At the SevenNet-0 (machine-learned potential) level, the yttrium scandium germanide YSc₃Ge₄ (Cm) shows a volume of 20.3 Å³ per atom.
In experiments on unstrained HfPt3 (P63/mmc), the volume is 15.83 Å³/atom (diffraction). According to DFT (LDA), L12 HfPt₃ (under biaxial strain of -2.25% in the (001) plane) has a volume of 15.2 Å³ per atom.
According to HISS, Sn2Si2CGe3 (Pmm2) has a volume of 20.9 Å³ per atom.
At the PET-MAD-S 1.6 (machine-learned potential) level, NiAs-type ScTe (uniaxially strained by +2% along [1-100], zero transverse strain) shows a lowest optical phonon at the zone centre (negative if imaginary) of 115.2 cm⁻¹.
At the DFT (LDA) level, Li₂RuIn intermetallic (F-43m) shows an elastic constant C44 of 56.46 GPa and a Poisson's ratio (Hill average) of 0.349.
According to DFT-PBEsol, Cs4OCl2 (I4/mmm) has a volume of 39.6 Å³ per atom.
At the DFT-r2SCAN level, HfCuSn intermetallic (P6₃mc) (uniaxially strained by +1% along [1-100]) shows a density of states within about 0.2 eV of the Fermi level of 0.352 states/eV per atom, an energy relative to the unstrained cell of 0.924 meV/atom and a uniaxial stress, positive in tension of 1.590 GPa.
According to DFT-HSE06, the cadmium scandium selenide CdScSe₂ (R-3m) has a volume of 23.2 Å³ per atom.